When zinc telluride (11-20) (space group #181) (7.1 Å thick film) is calculated with hybrid DFT (HSE06), the surface energy is 0.31 J/m². As measured, ZnTe (F-43m) has a surface energy of 0.56 J/m² ((110) face, fracture energy, fracture experiments). We ran hybrid DFT (HSE06) on SrBe2PAs (100) (space group #107) (7.4 Å thick film) (remark: doubtful: the cells may differ in a second way, such as a distortion that only some of them made, so their differences needn't come from the stated change) and found that its calculated band gap is 1.38 eV. When a thin film exposing the (001) face of TiGe (thickness ≈ 9 Å, Si substituted for the outermost Ti) is calculated with hybrid DFT (HSE06), the work function is 4.71 eV. We ran HISS on Pb2CdSnTe4 (11-20) (space group #160) (8.9 Å thick film) and found that its ionization potential is 5.16 eV. When Zn substituting for Ge in Mn2PtGe (space group P4/mmm) (1 in 8) is calculated with DFT (PBEsol), the substitution energy is 0.40 eV. When Ca substituting for Mo in wolframite-type NiMoO4 (space group P2/c) (25% Ca) is calculated with mBEEF (remark: not the ground state), the calculated widest gap near the Fermi level is 0.399 eV and the calculated gap between filled and empty levels is 0.399 eV. As measured, undoped NiMoO4 (P2/c) has a band gap of 1.7 eV (polycrystal, 295 K, optical reflectance edge). We ran DFT (PBEsol) on a neutral Si vacancy (V_Si) (site 1 of 2) in RuNi3Si8 (space group #69) (24 atoms per supercell, pure elements as reference) and found that its formation energy is 2.07 eV. We ran DFT (r2SCAN) on the (010) surface of InGa2P2Sb (space group Imm2) (8.2 Å film) and found that its electron affinity is 4.02 eV.